Sr4BiSbBr2 (#10), 1:1 superlattice / r²SCAN / volume 37.5 Å³ per atom
Ti6GeSb (#12), 2:2 superlattice / r²SCAN / volume 16.8 Å³ per atom
CsCl-type CoFe / MEAM (force field) / volume 11.7 Å³ per atom [experimental value: volume = 11.66 Å³/atom (diffraction)]
rocksalt cadmium(II) telluride / r²SCAN / volume 28.2 Å³ per atom [experimental value: CdTe (F-43m): volume = 34.01 Å³/atom (diffraction)]